Calculated properties

formula & symmetry & system & theory & result & measured \\
\hline
Au2AgZn & Fm-3m & at 16 GPa & HISS & density of states within about 0.2 eV of the Fermi level 0.204 states/eV per atom; mean Fermi velocity 17.51 10⁵ m/s & - \\
CsCl-type ruthenium aluminide & - & +0.5% biaxial strain in the (110) plane & r²SCAN-L & density of states within about 0.2 eV of the Fermi level 0.820 states/eV per atom; mean Fermi velocity 5.390 10⁵ m/s; energy relative to the unstrained cell 0.731 meV/atom; mean in-plane stress, positive in tension 1.965 GPa & - \\
AlCa$_{3}$O & Pm$\bar{3}$m, #221 & - & r²SCAN+rVV10 & density of states within about 0.2 eV of the Fermi level 0.651 states/eV per atom & - \\
VTa$_{2}$B$_{4}$ & Immm, #71 & - & optB88-vdW & density of states within about 0.2 eV of the Fermi level 0.364 states/eV per atom & - \\
AgTi$_{2}$ & I4/mmm, #139 & +1% uniaxial strain along [100] & DFT-r2SCAN & density of states within about 0.2 eV of the Fermi level 0.544 states/eV per atom; mean Fermi velocity 3.865 10⁵ m/s; energy relative to the unstrained cell 0.442 meV/atom; uniaxial stress, positive in tension 1.192 GPa & - \\
PdSnTe$_{3}$S & Cm, #8 & - & DFT (LDA) & density of states within about 0.2 eV of the Fermi level 0.518 states/eV per atom & - \\
φ-In$_{2}$Ag & I4/mcm, #140 & -3% biaxial strain in the (001) plane & DFT-r2SCAN & density of states within about 0.2 eV of the Fermi level 0.364 states/eV per atom; mean in-plane stress, positive in tension -3.312 GPa & - \\
ordered AlP$_{0.5}$As$_{0.5}$ & R$\bar{3}$m, #166 & +1.6% biaxial strain in the (0001) plane & rVV10 & density of states within about 0.2 eV of the Fermi level 0.355 states/eV per atom & - \\
AgCu$_{5}$ & F$\bar{4}$3m, #216 & - & WC & density of states within about 0.2 eV of the Fermi level 0.328 states/eV per atom & - \\
LaAg$_{2}$Ca & Fm$\bar{3}$m, #225 & - & r²SCAN+D4 & density of states within about 0.2 eV of the Fermi level 0.753 states/eV per atom; mean Fermi velocity 4.423 10⁵ m/s & - \\
Al$_{2}$Pt$_{4}$TiSc & P4/mmm, #123 & on the lattice of ScTiNi4Al2 & DFT-PBEsol & density of states within about 0.2 eV of the Fermi level 0.574 states/eV per atom & - \\
Si5C2Ge3 & R3m & at 2 GPa & HSE12s & density of states within about 0.2 eV of the Fermi level 0.083 states/eV per atom & - \\
AuHf & P4/nmm, #129 & - & DFT-PBEsol & density of states within about 0.2 eV of the Fermi level 0.491 states/eV per atom; shear modulus (Hill average) 70.03 GPa; Young's modulus (Hill average) 183.2 GPa; elastic constant C11 211.1 GPa; elastic constant C12 135.3 GPa; elastic constant C13 127.1 GPa & - \\
TiHfCN & Pmma, #51 & - & DFT-HSE06 & density of states within about 0.2 eV of the Fermi level 0.330 states/eV per atom & - \\
GaRhFeZr & F$\bar{4}$3m, #216 & -0.75% biaxial strain in the (001) plane & DFT-r2SCAN & density of states within about 0.2 eV of the Fermi level 0.098 states/eV per atom; energy relative to the unstrained cell 1.759 meV/atom; mean in-plane stress, positive in tension -2.595 GPa & - \\
Pb$_{3}$HgS$_{3}$Se & Pmmm, #47 & - & DFT-r2SCAN & density of states within about 0.2 eV of the Fermi level 0.064 states/eV per atom & - \\
NiFeSi$_{8}$ & Cmmm, #65 & - & DFT-PBEsol & density of states within about 0.2 eV of the Fermi level 0.216 states/eV per atom; shear modulus (Hill average) 81.89 GPa; Young's modulus (Hill average) 207.3 GPa; Poisson's ratio (Hill average) 0.266; longitudinal speed of sound in a polycrystal 7.995 km/s; transverse speed of sound in a polycrystal 4.517 km/s & - \\
GaAuYHg & F$\bar{4}$3m, #216 & on the lattice of MgYAuGa & M11-L & density of states within about 0.2 eV of the Fermi level 0.378 states/eV per atom & - \\
In$_{2}$Te & Cmcm, #63 & -2% biaxial strain in the (100) plane & HISS+SOC & density of states within about 0.2 eV of the Fermi level 0.282 states/eV per atom; energy relative to the unstrained cell 4.157 meV/atom; mean in-plane stress, positive in tension -1.139 GPa & - \\
L12 GaFe$_{3}$ & - & - & MS-B86bl & density of states within about 0.2 eV of the Fermi level 0.413 states/eV per atom; mean Fermi velocity 3.192 10⁵ m/s; spin polarisation near the Fermi level -55.81 %; largest spin moment on one atom 2.430 μB & GaFe3 (Fm-3m): ordered moment 2.5 μB (for Fe) \\
VZrC & Cmmm, #65 & - & DFT-PBEsol & density of states within about 0.2 eV of the Fermi level 0.657 states/eV per atom; Drude plasma energy (mean over directions) 3.447 eV; resistivity times mean free path, ρλ (mean over directions) 13.40 10⁻¹⁶ Ω m² & - \\
AgHf & Pmma, #51 & - & WC & density of states within about 0.2 eV of the Fermi level 0.965 states/eV per atom; mean Fermi velocity 3.488 10⁵ m/s & - \\
TaFe$_{2}$Ge & Fm$\bar{3}$m, #225 & - & PBEsol+SOC & density of states within about 0.2 eV of the Fermi level 0.674 states/eV per atom; largest spin moment on one atom 0.591 μB; largest orbital moment on one atom, in size 0.006 μB & - \\
SnPbHgSe$_{3}$ & P3m1, #156 & - & WC & density of states within about 0.2 eV of the Fermi level 0.156 states/eV per atom & - \\